At the r²SCAN level, RbYTe2 (space group #166) shows a ΔEf of -1.68 eV per atom.

At the r²SCAN level, D022 TaPd3 (space group #139) shows a ΔEf of -0.49 eV per atom. In the lab, it shows a formation enthalpy of -144.4 kJ/mol, or -0.3742 eV/atom (direct synthesis calorimetry at 1473 K).

At the PBEsol level, InAlTe2 (space group #140) shows a density of 5.692 g/cm³, a mean nearest-neighbor separation of 2.821 Å, an a of 8.333 Å, a c lattice constant of 6.672 Å and a ⟨d⟩ from the Te site to its 2 NNs of 2.649 Å.

According to HSE06, Zn4SSeTe2 (space group I-42m) has an electron effective mass m* of 0.15 m₀.

At the LDA level, TaNi5 (space group F-43m) shows a min. optical phonon freq. at Γ (imag. as negative) of 102.5 cm^-1.

At the r²SCAN+rVV10 level, Sr3PbSe4 (space group P4/mmm) (+0.5% biaxial strain in the (001) plane) shows a mean atomic volume of 30.3 Å³ per atom.

According to r²SCAN, AgAl2O3Cl (space group #8) has a ⟨d⟩ from the Cl site to its 2 NNs of 2.432 Å.

At the MACE-MPA-0+D3(BJ) (machine-learned potential) level, Zn4Se3Te (space group I-42m) shows a bulk modulus B of 60 GPa.

At the HSE06 level, ScAgSn (space group #38) shows a density of states within about 0.4 eV of the Fermi energy of 0.454 states/eV per atom and a frequency of the highest optical mode at Γ in the computed cell of 225.1 cm^-1.

According to HISS, Ag2ZnGeTe4 (space group #121) (remark: doubtful) has a computed minimum direct band gap of 0.713 eV.

According to PET-OMAD-S (machine-learned potential), Co2GaAl (space group Fm-3m) has an aggregate compressional wave velocity VP of 6.182 km/s, a transverse sound velocity vt of the polycrystalline aggregate of 3.362 km/s and a Debye temperature (elastic) of 497.2 K.

According to GFN1-xTB (tight binding), B2NP (space group Pmc21) (-1.2% biaxial strain in the (100) plane) has an E_strained − E_unstrained of 5.069 meV/atom and a half-trace of the in-plane stress tensor (compression negative) of -7.845 GPa.

According to PBEsol, Pb2VO4 (space group I4/mmm) (on the lattice of Ba2VO4) has a density of states within about 0.2 eV of the Fermi energy of 0.443 states/eV per atom, a spin polarisation in the vicinity of the Fermi level of 86.86 % and a maximum local spin moment of 0.739 μB.

According to HSE06, Mo2SSeTe2 (space group #160) (biaxial ε∥ = +1.2%, (0001) plane) has a computed minimum direct band gap of 1.184 eV.

According to PBEsol, Ba2WO5 (space group #62) (uniaxially strained by +1.2% along [100]) has a min. optical phonon freq. at Γ (imag. as negative) of 43.50 cm^-1, a mean high-frequency relative permittivity of 4.622 and a long-wavelength refractive index n∞ averaged over polarisation directions of 2.150.

At the rVV10 level, Pb4At5I3 (space group #8) shows a mean atomic volume of 44.3 Å³ per atom.

According to OFR2, LuRu (space group #221) has a density of states within about 0.2 eV of the Fermi energy of 1.036 states/eV per atom, an average band velocity magnitude at EF of 4.893 10⁵ m/s, a direction-averaged Drude plasma frequency of 7.218 eV and a bulk resistivity × MFP, directional mean of 6.762 10⁻¹⁶ Ω m².

According to PBEsol, SrCaAl4O8 (space group F-43m) has a min. optical phonon freq. at Γ (imag. as negative) of 174.0 cm^-1, a mean high-frequency relative permittivity of 3.474, a long-wavelength refractive index n∞ averaged over polarisation directions of 1.864 and a linear birefringence (e-ray index minus o-ray index) of 0.000.

According to r²SCAN, SrYRu2Si2 (space group #99) has a mean atomic volume of 21.5 Å³ per atom.

At the HSE06 level, TiPtZnIn (space group #216) shows a bulk modulus B of 145 GPa.

At the PBEsol level, Pt3In2S2 (space group #166) (lattice fixed to that of Rh3In2S2) shows a density of states within about 0.2 eV of the Fermi energy of 0.413 states/eV per atom.

At the r²SCAN level, NbVAu2Al2 (space group #12) shows a density of states within about 0.4 eV of the Fermi energy of 0.580 states/eV per atom, a spin polarisation in the vicinity of the Fermi level of 5.18 %, a frequency of the highest optical mode at Γ in the computed cell of 326.0 cm^-1, a maximum local spin moment of 2.272 μB and a ΔE_mix vs. P63/mmc NbAuAl and P63/mmc VAuAl of -9.149 meV/atom.

At the r²SCAN level, CsKSe (space group #129) shows an electron effective mass m* of 0.29 m₀.

At the r²SCAN level, YAgS2 (space group #19) shows a density of 4.872 g/cm³, a mean nearest-neighbor separation of 2.642 Å, an a of 4.082 Å, a b of 6.596 Å, a c lattice constant of 13.21 Å and a ⟨d⟩ from the S site to its 5 NNs of 2.701 Å.

According to PBEsol, AgNb2B6 (space group #191) has a bulk modulus B of 258 GPa.

According to HSE06+D3, platinum dioxide (PtO2) (space group #166) has a min. optical phonon freq. at Γ (imag. as negative) of 545.0 cm^-1.

At the SG4 level, LaIn (space group #63) shows a density of states within about 0.2 eV of the Fermi energy of 1.278 states/eV per atom and an average band velocity magnitude at EF of 2.025 10⁵ m/s.

At the r²SCAN level, TaNbPt2Pd8 (space group C2/m) shows a min. optical phonon freq. at Γ (imag. as negative) of 60.37 cm^-1.

According to LDA, antifluorite potassium telluride (uniaxially strained by +3% along [001]) has a mean atomic volume of 41.6 Å³ per atom. Measurements on unstrained K2Te (Fm-3m) find a volume of 45.15 Å³/atom (diffraction).

According to PET-OMAD-S (machine-learned potential), V5Cu (space group Cmmm) (remark: without LO-TO splitting) has a highest optical phonon frequency at Γ of 278 cm^-1.

According to PBEsol, Mg2BeTe3 (space group #9) (remark: without LO-TO splitting) has a highest optical phonon frequency at Γ of 439 cm^-1.

According to PBEsol, TaMo8 (space group #139) has a ΔEf of -0.06 eV per atom.